| formula | space group | system | expt. | method | remark | electron affinity [eV] |
|---|---|---|---|---|---|---|
| MgPtAu2O4 | P2/m | (001) facet, terminated by 2 O, with MgPt beneath, from the bulk band edges | - | HSE06 | - | 7.37 |
| Sm3OsO7 | Cmcm | (001) facet, terminated by 2 O, with SmOs beneath, from the bulk band edges | - | r²SCAN | 4f levels left out | 4.03 |
| Al2SiTe | I-42d | (001) facet, terminated by a half layer of Al, with SiTe beneath, from the bulk band edges | - | r²SCAN+rVV10 | - | 3.96 |
| Ba3V2O7 | I4/mmm | (001) surface, ending in BaO over VO2, from the bulk band edges | - | r²SCAN+U | The ionisation energy lies outside the usual range, so it may be wrong | 0.96 |
| WMoSe4 | Cmm2 | (010) facet, terminated by 2 Se, with WMo beneath, from the bulk band edges | - | HSE06 | - | 3.84 |
| La2ScCrS6 | P21/c | (10-1) surface, ending in S over S and S, from the bulk band edges | - | r²SCAN | - | 4.40 |
| NdP3O9 | C2221 | (010) surface, ending in 2 O over 2 P, from the bulk band edges | - | HSE06 | 4f levels left out | 3.86 |
| Ca2MgMoO6 | P2_1/c | (001) facet, terminated by 2 O, with MgMo beneath, from the bulk band edges | - | HSE06 | - | 3.69 |
| BaSr3O4 | Cmmm | (201) facet, BaSr3O4-terminated, with BaSr3O4 beneath, from the bulk band edges | - | HSE06 | - | 0.10 |
| MgHg3Te4 | Pmn2_1 | (100) facet, Hg2Te2-terminated, with MgHgTe2 beneath, from the bulk band edges | - | HSE06 | - | 4.63 |
| KNa2CuO2 | I4mm | (100) facet, KNa2CuO2-terminated, with KNa2CuO2 beneath, from the bulk band edges | - | r²SCAN | - | 1.00 |
| La11Mn3C18 | R-3 | (0001) facet, La-terminated, with La9Mn3C18 beneath, from the bulk band edges | - | r²SCAN | - | 2.28 |
| Zn2Ge2AsP3 | C2 | (001) surface, ending in half a plane of As over Zn, from the bulk band edges | - | r²SCAN | - | 3.44 |
| zavaritskite (BiOF) | - | (100) facet, BiOF-terminated, with BiOF beneath, from the bulk band edges | - | r²SCAN | - | 1.91 |
| Ba2EuTaO6 | R-3 | (11-20) facet, terminated by a half layer of O, with O beneath, from the bulk band edges | - | HSE06 | - | 3.20 |
| Rb4Zr6CCl18 | C2/m | (001) facet, Rb2Cl6-terminated, with 3 Zr beneath, from the bulk band edges | - | r²SCAN+rVV10 | - | 3.61 |
| KLiYF5 | P2_1/c | (11-1) facet, terminated by 2 F, with K beneath, from the bulk band edges | - | HSE06 | - | -0.55 |
| MgGe2O5 | P-1 | (001) facet, terminated by a half layer of GeO2, with O beneath, from the bulk band edges | - | HSE06 | - | 3.72 |
| Fe2(OH)3Cl | C2/m | (11-1) facet, Cl-terminated, with OH beneath, from the bulk band edges | - | HSE06 | - | 2.14 |
| Tl4SrMn3F12 | Im-3m | (100) facet, SrMn3F8-terminated, with F beneath, from the bulk band edges | - | r²SCAN+U | - | 1.77 |
| BiAlS3 | P2_1/c | (10-1) facet, S-terminated, with S and S beneath, from the bulk band edges | - | r²SCAN+rVV10 | - | 4.13 |
| TiGeO4 | Cmmm | (110) facet, O-terminated, with Ti beneath, from the bulk band edges | - | r²SCAN | - | 6.29 |
| orthorhombic BaSi2 | Pnma | (001) surface, ending in Ba over 2 Si, from the bulk band edges | BaSi2 (Pnma): electron affinity = 3.2 eV (film) | HSE06 | - | 1.95 |
| IO2F | P2_12_12_1 | (100) facet, F-terminated, with I and O beneath, from the bulk band edges | - | r²SCAN+rVV10 | - | 3.77 |
| K2Be(SeO4)2·2H2O | P21/c | (011) surface, ending in OH over O, from the bulk band edges | - | r²SCAN | - | 2.61 |
| spinel MnFe2O4 | - | (100) facet, terminated by a half layer of Mn, with 2 O beneath, from the bulk band edges | - | HSE06 | - | 3.79 |
| CuO | P42/mmc | (101) surface, ending in O over 2 Cu, from the bulk band edges | - | r²SCAN | - | 5.07 |
| Sr14Al8Ge3 | R-3 | (01-12) surface, ending in Al over Sr, from the bulk band edges | - | r²SCAN | - | 2.47 |
| BiF5 | I4/m | (210) surface, ending in 2 F (out of BiF5) over BiF3 (out of BiF5) and BiF5, from the bulk band edges | - | HSE06 | - | 8.11 |
| palmierite-type Ba3Nb2O8 | R-3m | (01-15) facet, O-terminated, with 2 O beneath, from the bulk band edges | - | r²SCAN | - | 1.20 |
| ZnAlPS | R3m | (11-20) facet, ZnAlPS-terminated, with ZnAlPS beneath, from the bulk band edges | - | HSE06 | - | 3.32 |
| Ag2HgGeTe2Se2 | C2 | (110) facet, terminated by a half layer of Hg, with Te beneath, from the bulk band edges | - | r²SCAN+rVV10 | - | 4.86 |